Calculated properties

In experiments on ZrP2 (Pnma), the volume is 16.69 Å³/atom (diffraction).
Task: estimate the r2SCAN meta-GGA result for ZrP2 (P6/mmm).
Answer: V/N 16 Å³/atom